Computed values

Formula  Symmetry  System  Functional  Remark  Result  experiment
intermetallic Ag3Cu3Sn2  Pmm2  -1% biaxial strain parallel to (001)  PBEsol  -  DOS within ~0.2 eV of E_F 0.276 states/eV per atom; direction-averaged in-plane stress σ_ip (positive for tension) -1.214 GPa  -
Pb2Zr2SSe5  Amm2  -  PBE  -  E_form -0.91 eV per atom  -
hexagonal cesium magnesium trichloride  -  under biaxial strain of -4.5% in the (0001) plane, other dimensions fixed  optB88-vdW  -  calculated band gap E_g 5.64 eV  unstrained CsMgCl3 (P63/mmc): band gap 8.5 eV
gamma-P3N5  Imm2  -1.2% biaxial strain in the (001) plane  rSCAN  -  volume 9.1 Å^3/atom  unstrained P3N5 (Imm2): volume 9.25 Å³/atom (diffraction)
GeSiN2O  P21  -1.5% biaxial strain in the (100) plane  GLLB-SC  -  calculated band gap E_g 6.05 eV  -
wurtzite indium(III) phosphide  -  -  CHGNet 0.3.0 (machine-learned potential)  -  volume 26.4 Å^3/atom  InP (F-43m): volume 25.03 Å³/atom (diffraction)
19H-SiC  P3m1  +1.2% biaxial strain in the (0001) plane  PBE  -  volume 10.7 Å^3/atom  unstrained SiC (P3m1): volume 10.34 Å³/atom (diffraction)
CsCl-type LiHg  -  -  r²SCAN+D3(BJ)  -  calculated band gap E_g 0.00 eV  -
GeCSe4  Cc  applied [100]–[010] shear of +1.12%  HSE06@PBE  -  calculated minimum direct energy gap 1.997 eV  -
TaNbCN  R3m  applied [1-100]–[0001] shear of +6.75%  PBEsol  -  DOS within ~0.2 eV of E_F 0.301 states/eV per atom; avg. Fermi velocity v_F 7.473 10⁵ m/s  -
NbSnS3Se  P3m1  -  r²SCAN+rVV10  -  calculated band gap E_g 0.00 eV  -
W3VS8  Pmm2  +1.6% uniaxial strain along [100], other dimensions held  PBE+D3(BJ)  -  DOS within ~0.4 eV of E_F 0.235 states/eV per atom; E(ε) − E(0) 2.973 meV atom⁻¹; uniaxial stress σ (positive in tension) 3.598 GPa  -
ilmenite-type MnNiO3  -  +1.5% uniaxial strain parallel to [1-100]  PW91  not the ground state; doubtful  harmonic mean of the directional hole effective masses 1.637 m_e  -
ordered Ge0.75Si0.25O2  P2/m  ε = +1.6% along [001], all other strain components zero  PBE  -  calculated band gap E_g 1.71 eV  -
InGa2As3 (indium gallium arsenide)  P3m1  +0.8% biaxial strain parallel to (10-10)  PBEsol  -  min. optical phonon freq. at Γ (imag. as negative) 42.83 1/cm  -
intermetallic TaNbV  Imma  under biaxial strain of -2.25% in the (001) plane, other dimensions fixed  PBE  -  DOS within ~0.2 eV of E_F 0.928 states/eV per atom; E(ε) − E(0) 24.04 meV atom⁻¹; direction-averaged in-plane stress σ_ip (positive for tension) -10.47 GPa  -
CoNbMo2O10 (cobalt niobium molybdenum oxide)  P4mm  -  optB88-vdW  -  calculated band gap E_g 0.27 eV  -
Ti2HfCN2  Imm2  -  r2SCAN  doubtful: it includes the strain energy of another functional's geometry  E_form -1.70 eV per atom  -
ordered AgCl0.5Br0.5  P4/nmm  -  PET-MAD-S 1.6 (machine-learned potential)  without LO-TO splitting  top zone-centre optical mode 185 1/cm  -
HgAs2O6  P-31m  -  HSE06@PBE  -  calculated band gap E_g 2.40 eV  -
Mg2GaAl3O8  Cm  -  PBEsol  -  harmonic mean of the directional hole effective masses 1.196 m_e  -
γ-CuI  F-43m  -  PET-OMAD-S+D3(BJ) (machine-learned potential)  -  volume 25.4 Å^3/atom  volume 29.08 Å³/atom (diffraction)
Sr2BiFeO6  Fm-3m  -  r2SCAN  not the ground state  DOS within ~0.2 eV of E_F 0.055 states/eV per atom; spin polarisation near the Fermi level 51.93 %; G_VRH 78.26 GPa; Hill-averaged Young's modulus 199.7 GPa; stiffness matrix element C11 253.2 GPa; stiffness matrix element C12 96.23 GPa  -
Hg2CuTi-type Mn2CoGe  -  -  SCAN  doubtful  DOS within ~0.2 eV of E_F 0.438 states/eV per atom; avg. Fermi velocity v_F 2.837 10⁵ m/s; spin polarisation near the Fermi level 98.01 %; maximum local spin moment 3.204 μ_B  -
La2TaNbN4 (lanthanum tantalum niobium nitride)  P-6m2  -  PET-OMat-S (machine-learned potential)  -  G_VRH 109.8 GPa; Hill-averaged Young's modulus 279.5 GPa; stiffness matrix element C11 320.8 GPa; stiffness matrix element C12 108.2 GPa; stiffness matrix element C13 154.6 GPa; stiffness matrix element C33 389.6 GPa  -
TaVN2 (tantalum vanadium nitride)  P-6m2  +1.2% biaxial strain parallel to (10-10)  WC  doubtful  DOS within ~0.2 eV of E_F 0.084 states/eV per atom  -
TlVC2 (thallium vanadium carbide)  R3m  -  HSEsol  -  calculated band gap E_g 0.68 eV  -
manganese bromide  R-3m  -  rev-vdW-DF2  not the ground state  stiffness matrix element C44 5.84 GPa; maximum local spin moment 4.404 μ_B; VRH Poisson's ratio 0.281  MnBr2 (CdI2 type, P-3m1): ordered moment 5 μB (for Mn)
α-sodium metaaluminate  -  -  SevenNet-0 (machine-learned potential)  -  volume 9.7 Å^3/atom  -
Hf3N2O3  Cmcm  -1.5% uniaxial strain parallel to [100]  vdW-DF-cx  -  m_e* 0.85 m_e  -
intermetallic FePtNi2  Pmmm  under biaxial strain of +2.4% in the (001) plane, other dimensions fixed  EAM (force field)  -  E(ε) − E(0) 16.65 meV atom⁻¹; direction-averaged in-plane stress σ_ip (positive for tension) 9.019 GPa  -
ordered Mg0.5Zn0.5O  P3m1  +3% biaxial strain parallel to (0001)  PBE0@PBE  -  calculated band gap E_g 4.10 eV  Mg0.5Zn0.5O (alloy): band gap 4.5 eV (film)